1. Mg1 S2 Sr1 (space group R-3m), +2% uniaxial strain along [11-20]: GGA-PBEsol cell volume per atom 21.9 Å^3/atom
2. CsCl-type CaTl (space group Pm-3m): PBE+D3(BJ) cell volume per atom 28.2 Å^3/atom; vs measured: volume = 28.47 Å³/atom (diffraction)
3. Ge1 Hf1 O4 (space group Cmmm): GGA-PBE cell volume per atom 11.3 Å^3/atom; vs measured: Ge1 Hf1 O4 (I41/a): volume = 10.34 Å³/atom (diffraction)
4. Hf1 Si4 Ti3 (space group Pmmm): SevenNet-l3i5 (machine-learned potential) cell volume per atom 15.4 Å^3/atom
5. HfSn3Se8 (space group I-42m), +1.5% biaxial strain in the (001) plane: GGA-PBEsol cell volume per atom 25.3 Å^3/atom
6. CoCuAg2 (space group P4/mmm): SevenNet-l3i5 (machine-learned potential) cell volume per atom 14.9 Å^3/atom
7. C8 Hf1 Si7 (space group P3m1): PET-MAD-S 1.6 (machine-learned potential) cell volume per atom 11.0 Å^3/atom
8. Mo1 O6 W1 (space group Pm): rVV10 cell volume per atom 12.8 Å^3/atom